crystal, space group, system, method, remark, result, measured
trigonal Hf2SnS3Te3, "P3m1, No. 156", -, r2SCAN+rVV10, -, DOS within ~0.2 eV of E_F 0.206 states/eV per atom; VRH shear modulus G 17.94 GPa; Young's modulus (Voigt–Reuss–Hill average) 45.21 GPa; single-crystal elastic constant C11 96.78 GPa; single-crystal elastic constant C12 26.18 GPa; single-crystal elastic constant C13 10.97 GPa, -
tetragonal Cu2ScGaSe4, "I-42m, No. 121", -, N12, without LO-TO splitting, top zone-centre optical mode 270 cm^-1, -
rhombohedral CdB2GeO6, "R-3, No. 148", -, evGW0@r2SCAN, -, calculated energy band gap 6.23 eV, -
hexagonal SnCu, "P6/mmm, No. 191", -, LDA, -, V/N 18.3 Å³ per atom, SnCu (P63/mmc): volume 19.33 Å³/atom (diffraction)
orthorhombic Al2Te5, "Cmc21, No. 36", ε_biax = +2% in the (001) plane, r2SCANh+SOC, -, calculated minimum direct band gap 1.670 eV, -
rhombohedral ordered GaTe0.5S0.5, "R3m, No. 160", -, PBEsol, -, unit-cell parameter a 3.816 Å; lattice parameter c 20.17 Å; crystal density 5.858 g/cm^3; ⟨d_NN⟩ 2.692 Å, -
AgZn3InO5, P1, -, MACE-MPA-0 (machine-learned potential), -, VRH shear modulus G 26.93 GPa; Young's modulus (Voigt–Reuss–Hill average) 74.37 GPa; ν_H 0.381; polycrystalline longitudinal elastic wave velocity v_l 4.868 km s⁻¹; polycrystalline shear wave velocity 2.135 km s⁻¹; Debye temperature Θ_D from the average sound velocity 297.6 K, -
RuSn, Pm-3m, -, sX-LDA, -, calculated energy band gap 0.00 eV, -
tetragonal BaNiSnGe2, "I4mm, No. 107", -, PBEsol, -, in-plane ρλ product 13.93 10⁻¹⁶ Ω m²; ρλ along the c-axis 22.43 10⁻¹⁶ Ω m²; ν_H 0.267; polycrystalline longitudinal elastic wave velocity v_l 4.260 km s⁻¹; polycrystalline shear wave velocity 2.403 km s⁻¹; Debye temperature Θ_D from the average sound velocity 286.6 K, -
scheelite-type SrMoO4, "I41/a, No. 88", "+1.5% (001) biaxial strain, out-of-plane dimension fixed", PBEsol, -, strain energy 3.435 meV atom⁻¹; mean biaxial stress (tension positive) 2.441 GPa, -
tetragonal CaCu2P2, "I4/mmm, No. 139", -, PBEsol, -, minimum optical phonon frequency ω_min at the Γ point (imaginary modes negative) -59.43 cm^-1, -
monoclinic Cs5F4Cl, "C2/m, No. 12", -, rMS-RPBEl, -, CBM effective mass 0.44 m0, -
rhombohedral CdBi2HfO6, "R3, No. 146", -, r2SCAN, -, V/N 14.7 Å³ per atom, -
cubic ScZrZn2, "Fm-3m, No. 225", -, HSE06, -, V/N 18.6 Å³ per atom, -
cubic RhMn, "Pm-3m, No. 221", in the RhGa lattice, HSE12s, -, net magnetic moment μ 2.52 μB/atom, -
monoclinic Ba2V3O9, "P21, No. 4", ε_biax = -0.5% in the (001) plane, HSE12, -, largest atomic spin magnetic moment 0.788 μ_B; strain energy 0.290 meV atom⁻¹; mean biaxial stress (tension positive) -0.603 GPa, -